First-principles data

formula & space group & case & experiment & functional & result \\
\hline
BaO$_6$PbZr$_2$ & I4mm & +1.6% (001) biaxial strain & - & DFT-PBEsol & lattice constant a 5.976 Å; lattice constant c 8.330 Å; density 6.954 g/cm³; mean distance to the nearest neighbour 2.197 Å; shortest distance from O to its first shell of neighbours 2.015 Å; longest distance from O to its first shell of neighbours 2.150 Å \\
C$_3$Ge$_2$Si$_5$ & R3m & - & - & DFT-PBEsol & lattice constant a 3.044 Å; lattice constant c 50.48 Å; density 3.955 g/cm³; mean distance to the nearest neighbour 2.086 Å \\
AsP$_3$Sn$_2$Zn$_2$ & C2 & - & - & DFT-PBEsol & lattice constant a 12.72 Å; lattice constant b 5.667 Å; lattice constant c 5.681 Å; density 4.856 g/cm³; mean distance to the nearest neighbour 2.410 Å; β of the conventional cell 116.5 ° \\
monoclinic hafnium oxide & P2$_1$/c & -1.5% (010) biaxial strain & HfO2 (P21/c): a = 5.117, b = 5.175, c = 5.291 Å (on the paper's own axes); unstrained HfO2 (monoclinic, baddeleyite type, P21/c): density 10.108 g/cm³ (298 K, X-ray density) & DFT-PBE & lattice constant a 5.084 Å; lattice constant b 5.273 Å; lattice constant c 5.272 Å; density 10.03 g/cm³; mean distance to the nearest neighbour 2.085 Å; shortest distance from O to its first shell of neighbours 2.054 Å \\
O$_2$P$_2$VY$_2$ & P-6m2 & at 2.5 GPa & - & DFT-PBE & lattice constant a 3.808 Å; lattice constant c 9.595 Å; density 4.447 g/cm³; mean distance to the nearest neighbour 2.246 Å; mean distance from the P site to its first shell of neighbours 2.694 Å \\
N$_3$Na$_3$W & Cc & +0.5% (010) biaxial strain & N3Na3W (Cc): a = 13.81, b = 10.983, c = 6.395 Å (diffraction, on the paper's own axes) & DFT-PBE & lattice constant a 13.91 Å; lattice constant b 11.07 Å; lattice constant c 6.463 Å; density 4.423 g/cm³; mean distance to the nearest neighbour 2.109 Å; shortest distance from Na to its first shell of neighbours 2.365 Å \\
CaCu5-type Co$_5$La & P6/mmm & -2% (0001) biaxial strain & unstrained Co5La (CaCu5 type, P6/mmm): a = 5.105, c = 3.996 Å, density 7.983 g/cm³ (X-ray density) & DFT-PBEsol & lattice constant a 4.844 Å; lattice constant c 3.996 Å; density 8.867 g/cm³; mean distance to the nearest neighbour 2.490 Å; shortest distance from La to its first shell of neighbours 2.797 Å; longest distance from La to its first shell of neighbours 3.140 Å \\
lithium ditungstate (Li$_2$W$_2$O$_7$) & P-1 & - & a = 5.056, b = 7.05, c = 8.29 Å (single crystal, single-crystal X-ray diffraction, on the paper's own axes) & DFT (r2SCAN) & lattice constant a 5.072 Å; lattice constant b 7.048 Å; lattice constant c 8.343 Å; density 6.010 g/cm³; mean distance to the nearest neighbour 1.832 Å; shortest distance from O to its first shell of neighbours 1.740 Å \\